Task: estimate the optB86b-vdW result for Mg2CoCu3 [R-3m].
Answer: density of states within about 0.4 eV of the Fermi level 0.866 states/eV per atom

Task: estimate the LDA result for Hf6Mn3Ni2Ir [Immm].
Answer: density of states within about 0.4 eV of the Fermi level 0.716 states/eV per atom

Task: estimate the revTPSS result for A15 Nb3Ir.
Answer: density of states within about 0.4 eV of the Fermi level 0.763 states/eV per atom

Q: What does LDA give for Ta3Rh5 [Cmmm]?
A: The density of states within about 0.4 eV of the Fermi level is 0.777 states/eV per atom.

Task: estimate the LDA result for SrAl2PtPb [Fmm2].
Answer: density of states within about 0.4 eV of the Fermi level 0.338 states/eV per atom

Task: estimate the r²SCAN result for Sc4NbV3Si4 [I-42m].
Answer: density of states within about 0.4 eV of the Fermi level 0.610 states/eV per atom, spin polarisation near the Fermi level 9.02 %, highest zone-centre vibration of the computed cell 373.8 cm⁻¹ and largest spin moment on one atom 0.421 μB

Q: What does r²SCAN+rVV10 give for AlPb [P4/mmm] (remark: doubtful)?
A: The density of states within about 0.4 eV of the Fermi level is 0.511 states/eV per atom.

Q: What does OFR2 give for Cu10InSn [C2/m] (-2.4% (010) biaxial strain, out-of-plane dimension fixed) (remark: doubtful)?
A: The density of states within about 0.4 eV of the Fermi level is 0.275 states/eV per atom.

Q: What does BEEF-vdW give for Ir2AuZn3 [P4/mmm]?
A: The density of states within about 0.4 eV of the Fermi level is 0.369 states/eV per atom.

Task: estimate the BLYP result for Ag2In [C2/c].
Answer: density of states within about 0.4 eV of the Fermi level 0.280 states/eV per atom

Q: What does r²SCAN+SOC give for MoPd3 [P63/mmc]?
A: The density of states within about 0.4 eV of the Fermi level is 0.901 states/eV per atom.

Q: What does r²SCAN+SOC give for Zr3Sc3Ru2Pd4 [I4/mmm] (-0.8% (110) biaxial strain)?
A: The density of states within about 0.4 eV of the Fermi level is 0.634 states/eV per atom, the energy relative to the unstrained cell is 1.812 meV/atom and the mean in-plane stress, positive in tension is -2.048 GPa.

In experiments on TiCo2Sn (Fm-3m), the ordered moment is 1.03 μB (for Co, Moment per Co).
Task: estimate the r²SCAN result for TiCo2Sn [I4/mmm].
Answer: density of states within about 0.4 eV of the Fermi level 0.249 states/eV per atom, spin polarisation near the Fermi level 73.57 %, highest zone-centre vibration of the computed cell 271.2 cm⁻¹ and largest spin moment on one atom 1.242 μB

Task: estimate the LDA result for RuRh [P4/mmm].
Answer: density of states within about 0.4 eV of the Fermi level 1.050 states/eV per atom

Q: What does OFR2 give for Sr2Ir2CdSi [P4mm]?
A: The density of states within about 0.4 eV of the Fermi level is 0.305 states/eV per atom.

Task: estimate the BEEF-vdW result for NbVAu2Al2 [C2/m].
Answer: density of states within about 0.4 eV of the Fermi level 0.772 states/eV per atom, spin polarisation near the Fermi level 15.98 % and largest spin moment on one atom 1.868 μB

Q: What does rVV10 give for Ti4MoS5Se5 [P3m1]?
A: The density of states within about 0.4 eV of the Fermi level is 0.432 states/eV per atom, the shear modulus (Hill average) is 26.46 GPa, the Young's modulus (Hill average) is 65.52 GPa, the elastic constant C11 is 123.9 GPa, the elastic constant C12 is 27.28 GPa and the elastic constant C13 is 16.02 GPa.

Q: What does LDA give for Ti3ZnIn2 [P4/mmm]?
A: The density of states within about 0.4 eV of the Fermi level is 0.968 states/eV per atom.

Q: What does WC give for Co2HfV [P4/mmm]?
A: The density of states within about 0.4 eV of the Fermi level is 1.027 states/eV per atom, the spin polarisation near the Fermi level is 58.26 % and the largest spin moment on one atom is 1.069 μB.

Task: estimate the HSE06 result for Sc3Hf2AlRh6 [Immm].
Answer: density of states within about 0.4 eV of the Fermi level 0.431 states/eV per atom

Q: What does GGA-PBEsol give for NbCo3 [Fmmm]?
A: The density of states within about 0.4 eV of the Fermi level is 1.221 states/eV per atom, the spin polarisation near the Fermi level is -27.15 % and the largest spin moment on one atom is 0.898 μB.

Task: estimate the AM05 result for ZrNi6Si4 [P-6m2] (remark: doubtful: the average over energy may be far from the value at the Fermi level itself, and can even change the other way).
Answer: density of states within about 0.4 eV of the Fermi level 0.501 states/eV per atom

Task: estimate the HSE06 result for ordered ZrZnAl1.5In0.5 [Fmmm].
Answer: density of states within about 0.4 eV of the Fermi level 0.212 states/eV per atom, shear modulus (Hill average) 76.85 GPa, Young's modulus (Hill average) 185.4 GPa, highest zone-centre vibration of the computed cell 326.3 cm⁻¹, energy of mixing from ZrZnAl2 and ZrZnIn2 in the P4/mmm structure 24.42 meV/atom and Poisson's ratio (Hill average) 0.206

Task: estimate the rVV10 result for Mo3SnS7Te [P3m1] (+0.5% [1-100] uniaxial strain).
Answer: density of states within about 0.4 eV of the Fermi level 0.117 states/eV per atom, energy relative to the unstrained cell 0.241 meV/atom and uniaxial stress, positive in tension 0.747 GPa

Q: What does rSCAN give for Zr3WO8 [P1]?
A: The density of states within about 0.4 eV of the Fermi level is 0.372 states/eV per atom.

Q: What does MS2 give for HfNb2N3 [P-6m2]?
A: The density of states within about 0.4 eV of the Fermi level is 0.271 states/eV per atom.

Q: What does r²SCAN+SOC give for ordered Zr0.5Ti0.5W2Mo3 [C2/m]?
A: The density of states within about 0.4 eV of the Fermi level is 0.604 states/eV per atom.

Q: What does r²SCAN+rVV10 give for beta-diniobium nitride?
A: The density of states within about 0.4 eV of the Fermi level is 0.406 states/eV per atom.

Q: What does HSE06 give for Hf3ZrTi2N6 [P4/mmm]?
A: The density of states within about 0.4 eV of the Fermi level is 0.310 states/eV per atom.

Q: What does AM05 give for WCo2Ga [P4/mmm]?
A: The density of states within about 0.4 eV of the Fermi level is 0.630 states/eV per atom.

Q: What does GGA-PBEsol give for Ir4Cu5Pd [P2/m]?
A: The density of states within about 0.4 eV of the Fermi level is 0.690 states/eV per atom, the shear modulus (Hill average) is 110.2 GPa, the Young's modulus (Hill average) is 287.1 GPa, the highest zone-centre vibration of the computed cell is 256.6 cm⁻¹, the energy of mixing from Ir2Pd3 and Ir2Cu3 in the R-3m structure is -30.79 meV/atom and the Poisson's ratio (Hill average) is 0.303.

Q: What does r²SCAN give for Sr3Ca3CoCu2Al3 [Cm] (at 1 GPa)?
A: The density of states within about 0.4 eV of the Fermi level is 0.836 states/eV per atom.